Computed values

| Compound | Symmetry | System | measured | Theory | Remark | Result |
|---|---|---|---|---|---|---|
| RuAgCu2 | P3m1 | - | - | DFT (PBE) | - | formation energy per atom 0.28 eV atom⁻¹ |
| ordered Hf₀.₅Ti₁.₅N | Amm2 | - | - | DFT (PBEsol) | - | density of states within about 0.2 eV of the Fermi energy 0.465 states/eV per atom; G_VRH 118.5 GPa; polycrystalline Young's modulus (Hill) 300.0 GPa; Drude plasma energy ħω_p averaged over directions 3.776 eV; ρ0λ averaged over transport directions 13.52 10⁻¹⁶ Ω m²; ν_VRH 0.266 |
| rock-salt NaCl | Fm-3m | at 2 GPa | NaCl (Fm-3m) at ambient pressure: volume 22.43 Å³/atom (diffraction) | DFT (PBE) | - | volume 21.4 A^3/atom |
| orthorhombic OsB2 | Pmmn | -1.2% biaxial strain in the (010) plane | - | MACE-MPA-0 (machine-learned potential) | - | total energy per atom referenced to zero strain 4.947 meV/atom; avg. in-plane stress (+ = tension) -7.559 GPa |
| ordered In₀.₅Ga₀.₅N | R3m | -0.5% [0001] uniaxial strain | - | DFT (PBEsol) | doubtful: the gap is so narrow that the bands may be inverted | average electron effective mass 0.04 m_0 |
| B1 Ga1 P2 | P3m1 | - | - | DFT-LDA | - | bulk elastic modulus 117 GPa |
| NaH | Fm-3m | - | - | DFT (PBE) | - | ν_VRH 0.174; vL (polycrystal) 5.942 km s⁻¹; transverse sound velocity vt of the polycrystalline aggregate 3.732 km s⁻¹; elastic Debye temperature θD 506.3 K |
| wurtzite aluminum monophosphide | P6₃mc | - | - | LAK | - | volume 20.8 A^3/atom |